When barium titanium germanate (Ba₂TiGe₂O₈) [Cmm2] is calculated with B3LYP, the V/N is 16 Å³ per atom. In the lab, it shows a volume of 15.61 Å³/atom (diffraction).
When FeOCl [Pmmn] is calculated with vdW-DF-cx, the V/N is 16 Å³ per atom. Experiment gives it a volume of 16.47 Å³/atom (diffraction).
When indium trichloride (InCl₃) [C2/m] is calculated with r2SCAN+D4, the formation energy per atom is -1.4 eV atom⁻¹. Measurements on it find a formation enthalpy of -128.4 kcal/mol (298 K).
We ran PBEsol on anosovite-type tritantalum pentanitride and found that its formation energy per atom is -1.1 eV atom⁻¹. In experiments on it, the formation enthalpy is -849.8 kJ/mol (powder, high-temperature oxide melt drop solution calorimetry).